Computed values

Formula, Space group, System, experimental value, Functional, Remark, Calculated band gap [eV]
Al3AsSb2, P3m1, -, -, r2SCAN0, -, 1.89
Ga3ScO6, R-3, -, -, DSH, -, 5.59
BaAgIBr2, C2/m, -, -, HISS, -, 4.25
In2Ga5P6Sb, R3m, -, -, r2SCANh, -, 0.83
CaMoAsO6, P312, lattice fixed to that of BaMoAsO6, -, HSE06, -, 0.00
Y2SnN2, I4/mmm, -, -, HISS+SOC, -, 0.00
Na2LaBiTeS3, Pm, -, -, evGW@r2SCAN, -, 3.11
ordered In0.25Ga0.25Al0.5Sb0.5As0.5, Cm, uniaxial [010] strain of +3.6%, -, GLLB-SC, -, 0.71
MnCo2Bi, Immm, -, -, GGA-PBEsol, -, 0.00
RuAl2, I4/mmm, -, "RuAl2 (Fddd): band gap = 0.3 eV (polycrystal, 95% dense, Arrhenius fit of resistivity above 500 K)", TPSS, -, 0.00
TiRhCu, C2/c, -, -, LDA, -, 0.00
AgCuHgSnS4, I-4, -, -, r²SCAN, doubtful: the gap is so narrow that the bands may be crossed or inverted, 0.02
GaCl2Br, C2/m, under an applied pressure of 6 GPa, -, HSE06+D3, -, 5.10
LuScSe2, P4/mmm, -, -, HISS+SOC, -, 0.00
Ti2NiPtGe2, P-4m2, -, -, LDA, -, 0.35
Ni5PdCu2, I4/mmm, -, -, HSE06, -, 0.00